DFT results

CsKCeI5Br (Cm, No. 8), 1 + 1 superlattice; TASK; computed band-gap energy: 1.02 eV
ZrTaV2GeSi (Pm, No. 6), 2 + 2 superlattice; mBEEF; computed band-gap energy: 0.00 eV
Y2CSe (R3m, No. 160); HSE06 hybrid DFT; computed band-gap energy: 1.00 eV
Zr2SnPt (C2/m), 4 + 4 superlattice; DFT (PBEsol); computed band-gap energy: 0.00 eV
tetragonal GeP (I4mm); WC; computed band-gap energy: 0.00 eV; vs experimental value: GeP (C2/m): band gap 0.9 eV
TiRu (P4/nmm, No. 129); r2SCAN meta-GGA; computed band-gap energy: 0.00 eV; vs experimental value: TiRu (B2, Pm-3m): band gap 0 eV (a metal, no gap)
AlSiP (P3m1, No. 156); HSE12; computed band-gap energy: 1.87 eV
V2AlC MAX phase (P63/mmc); DFT-LDA; computed band-gap energy: 0.00 eV; vs experimental value: band gap 0 eV (MAX phase, a metal, no gap)
Ru2NiAl (Fm-3m, No. 225); PBEsol+DMFT; computed band-gap energy: 0.00 eV
YPtPdIn (P63mc); MN12-SX; computed band-gap energy: 0.00 eV
YLuNi4Sb2 (P-6m2, No. 187), 1 + 1 superlattice; DFT (PBEsol); computed band-gap energy: 0.00 eV
SrCaRh2O2 (P-4m2, No. 115), 1 + 1 superlattice; optB88-vdW; computed band-gap energy: 0.00 eV
In2O, nanosheet; r2SCAN+D3(BJ); computed band-gap energy: 0.00 eV
CdSiAsP (I212121, No. 24), 1 + 1 superlattice; r2SCAN meta-GGA; computed band-gap energy: 1.50 eV
TaNb5 (P-3m1, No. 164); DFT-LDA; computed band-gap energy: 0.00 eV
ordered Cr4In0.5Ga0.5 (P4/m, No. 83), 1 + 1 superlattice; AM05 (remark: not the ground state; doubtful); computed band-gap energy: 0.00 eV